Simulation summary

Q: What does GGA-PBEsol give for N substituting for S in a sheet of PtSSe (1 in 12)?
A: The lattice constant a is 3.594 Å, the height between the outermost atoms is 2.658 Å, the mean distance from the doped site to its 3 nearest neighbours is 2.094 Å and the change in area per atom is -1.099 %.

Q: What does PET-OMat-S (machine-learned potential) give for a neutral vacancy on the boron sublattice (V<sub>B</sub>) (next to 1 N) in rhombohedral B<sub>2</sub>NP [#160] (28-atom cell, chemical potentials of the pure elements)?
A: The formation energy is 1.22 eV.

Task: estimate the r²SCAN+D3(BJ) result for Mo3ReS7Te [P3m1, no. 156].
Answer: lattice constant a 3.182 Å and lattice constant c 25.32 Å

Q: What does GGA-PBE give for hexagonal RhCo<sub>2</sub> [#187]?
A: The lattice constant a is 2.619 Å and the lattice constant c is 24.89 Å.

Q: What does SevenNet-l3i5 (machine-learned potential) give for monoclinic HfZrTa<sub>4</sub>Nb<sub>6</sub>N<sub>12</sub> [#8]?
A: The shear modulus (Hill average) is 145.4 GPa, the Young's modulus (Hill average) is 377.2 GPa, the highest zone-centre vibration of the computed cell is 674.4 cm⁻¹ and the energy of mixing from HfTa2Nb3N6 and ZrTa2Nb3N6 in the Pm structure is -0.701 meV/atom.

Q: What does HSEsol give for monoclinic PdPtS<sub>2</sub> (100) [#10] (15.3-Å-thick slab) (remark: doubtful: the step to a band edge, which was taken from another method's bands, may not hold here)?
A: The calculated band gap is 1.14 eV.

Task: estimate the HSE result for monoclinic Sn<sub>4</sub>S<sub>6</sub>TeSe [#6] (remark: doubtful: it includes the strain energy of another functional's geometry).
Answer: energy of mixing from Sn2S3Se and Sn2S3Te in the P21/m structure -1.385 meV/atom

Q: What does GGA-PBEsol give for C16 Zr<sub>2</sub>Rh (101) (6.3-Å-thick slab)?
A: The surface energy is 1.97 J/m2.

Task: estimate the HSE result for the (001) surface of MgO [Fm-3m] (4.3 Å film).
Answer: calculated smallest direct gap 4.684 eV
Experimentally, bulk MgO (Fm-3m) has a band gap of 7.83 eV.

Q: What does GGA-PBEsol give for orthorhombic CdBi<sub>2</sub>O<sub>6</sub> [#31]?
A: The volume is 14.2 Å³/atom.
Experimentally, CdBi2O6 (P321) has a volume of 13.93 Å³/atom (diffraction).

Task: estimate the PBE+D4 result for CsRbBrI [I4/mmm].
Answer: volume 42.7 Å³/atom

Q: What does GGA-PBE give for a neutral oxygen interstitial (O<sub>i</sub>) in R-phase BiFeO<sub>3</sub> (30-atom host supercell)?
A: The net spin moment of the cell is 0.003 μB and the largest spin moment on one atom is 3.690 μB.

Task: estimate the r²SCAN+rVV10 result for the (100) surface of Pb4 S1 Se2 Te1 [I4/mmm] (d_slab = 6.2 Å).
Answer: electron affinity 3.02 eV

Q: What does GGA-PBE give for the (11-20) surface of Pb5S4Te [R-3m] (4.3 Å film)?
A: The ionization energy is 4.80 eV.

Task: estimate the GGA-PBEsol result for the (110) surface of Mn2NiZn [P4/mmm] (6.1 Å film).
Answer: surface energy 1.84 J/m2

Task: estimate the HSE06@PBE result for an isolated sheet of rhombohedral ZnCl<sub>2</sub> [#166] (2-layer).
Answer: electron affinity 3.01 eV